Calculated properties

Q: What does DFT (PBEsol) give for orthorhombic Cd2 Se4 Te1 Zn3 (No. 44) (remark: without LO-TO splitting)?
A: The highest zone-center phonon is 217 cm-1.

Q: What does DFT (LDA) give for cubic cesium auride oxide (Cs3AuO) (No. 221) (remark: without LO-TO splitting)?
A: The highest zone-center phonon is 127 cm-1.

Task: estimate the DFT (r2SCAN) result for TaMnCoAl (F-43m) (remark: without LO-TO splitting).
Answer: highest zone-center phonon 343 cm-1

Q: What does DFT (r2SCAN) give for Si4GeC3 (P-43m) (+1.6% biaxial strain in the (001) plane) (remark: without LO-TO splitting)?
A: The highest zone-center phonon is 655 cm-1.

Q: What does DFT (r2SCAN) give for tetragonal Cu2 In1 Ni2 Sn1 (No. 107) (remark: without LO-TO splitting)?
A: The highest zone-center phonon is 235 cm-1.

Q: What does hybrid DFT (HSE06) give for rhombohedral Hf2 N1 Zn1 (No. 166) (+1.2% (0001) biaxial strain) (remark: without LO-TO splitting)?
A: The highest zone-center phonon is 528 cm-1.

Q: What does DFT (PBEsol) give for cubic In1 Pd3 (No. 221) (remark: without LO-TO splitting)?
A: The highest zone-center phonon is 204 cm-1.

Q: What does DFT (LDA) give for galena (lead(II) sulfide) (No. 225) (+1% (111) biaxial strain) (remark: without LO-TO splitting)?
A: The highest zone-center phonon is 82 cm-1.
Experiment gives unstrained PbS (Fm-3m) a highest zone-centre phonon of 65.04 cm⁻¹ (300 K, zone-centre TO phonon).

Task: estimate the DFT (PBEsol) result for HfS (I41md) (-1% biaxial strain in the (001) plane) (remark: without LO-TO splitting).
Answer: highest zone-center phonon 363 cm-1

Task: estimate the PET-OMat-S (machine-learned potential) result for monoclinic Hg1 S3 Zn2 (No. 5) (remark: without LO-TO splitting).
Answer: highest zone-center phonon 343 cm-1

Q: What does EAM (force field) give for tetragonal Ag1 Ta1 Zr1 (No. 129) (remark: without LO-TO splitting)?
A: The highest zone-center phonon is 175 cm-1.

Q: What does GFN1-xTB (tight binding) give for monoclinic Ge5 Si3 (No. 8) (+1% (010) biaxial strain) (remark: without LO-TO splitting)?
A: The highest zone-center phonon is 323 cm-1.

Task: estimate the hybrid DFT (HSE06) result for tetragonal Ba1 N2 Si1 (No. 122) (+1.6% (110) biaxial strain) (remark: without LO-TO splitting).
Answer: highest zone-center phonon 997 cm-1

Task: estimate the PET-MAD-S 1.6 (machine-learned potential) result for orthorhombic copper germanium selenide (No. 44) (-0.5% (001) biaxial strain) (remark: without LO-TO splitting).
Answer: highest zone-center phonon 265 cm-1

Q: What does HISS give for tetragonal Ba1 Pt2 Zn2 (No. 139) (remark: without LO-TO splitting)?
A: The highest zone-center phonon is 167 cm-1.

Task: estimate the DFT (r2SCAN) result for rhombohedral Hg3 Se4 Zn1 (No. 160) (+1% (11-20) biaxial strain) (remark: without LO-TO splitting).
Answer: highest zone-center phonon 211 cm-1

Task: estimate the DFT (r2SCAN) result for tetragonal Al3 Cu1 P2 Se2 (No. 115) (+1% (001) biaxial strain) (remark: without LO-TO splitting).
Answer: highest zone-center phonon 446 cm-1

Task: estimate the DFT (PBEsol) result for orthorhombic Al1 Co5 Ta2 (No. 21) (+1.2% [100] uniaxial strain) (remark: without LO-TO splitting).
Answer: highest zone-center phonon 387 cm-1

Q: What does DFT (PBEsol) give for ZnWO4 (P2/c) (+2.4% uniaxial strain along [001], other dimensions held) (remark: without LO-TO splitting)?
A: The highest zone-center phonon is 868 cm-1.
As measured, unstrained ZnWO4 (P2/c) has a highest zone-centre phonon of 906.9 cm⁻¹ (Raman scattering).

Q: What does DFT (r2SCAN) give for monoclinic Hg2 S1 Se4 Te1 Zn4 (No. 5) (remark: without LO-TO splitting)?
A: The highest zone-center phonon is 289 cm-1.

Task: estimate the rVV10 result for CdSbO2F (P21/m) (+1% biaxial strain in the (100) plane, other dimensions held) (remark: without LO-TO splitting).
Answer: highest zone-center phonon 608 cm-1

Task: estimate the hybrid DFT (HSE06) result for rhombohedral Al1 La1 Pd2 (No. 166) (remark: without LO-TO splitting).
Answer: highest zone-center phonon 276 cm-1

Q: What does DFT (PBEsol) give for orthorhombic Hf1 N4 Ti2 W1 (No. 25) (remark: without LO-TO splitting)?
A: The highest zone-center phonon is 716 cm-1.

Task: estimate the DFT (r2SCAN) result for monoclinic Cu1 Pd1 (No. 12) (using the PdAu cell parameters) (remark: without LO-TO splitting).
Answer: highest zone-center phonon 128 cm-1